GGA-PBEsol predicts that nickel(II) oxide [R3̄m] (+1.5% uniaxial strain along [11-20]) has a cell volume per atom of 9 Å³/atom. As measured, unstrained NiO (Fm-3m) has a volume of 9.12 Å³/atom (diffraction). SevenNet-l3i5 (machine-learned potential) predicts that In2O [Pn-3m] has a cell volume per atom of 20 Å³/atom. optB88-vdW predicts that HfTi2VO8 [P-4m2] has a magnetization M of 0.1 μ_B/atom. HSE06 predicts that ordered Cd₀.₅Zn₀.₅MnSe₂ [Pm] (remark: not the ground state) has a magnetization M of 1.2 μ_B/atom. GGA-PBEsol predicts that Co₃Ge₂Se₂ [R3̄m] (-2.4% uniaxial strain along [0001]) has a ⟨ε⊥⟩ of 0.704 %. r²SCAN predicts that Cr₂KLaO₆ [P4/mmm] (remark: doubtful) has a DOS spin polarization near EF of 100 %. r²SCAN gives Se₄Sn₃Te₂ [P3̄m1] (+1% biaxial strain in the (0001) plane) (remark: doubtful: the k-mesh, or the interpolation on it, may be too coarse) a density of states N(E) averaged over approximately EF ± 0.2 eV of 0.209 states/eV per atom. revPBE+D3(BJ) gives Mg3Cu3As4 [P-43m] (+3% biaxial strain in the (001) plane, other dimensions held) a density of states N(E) averaged over approximately EF ± 0.2 eV of 0.537 states/eV per atom.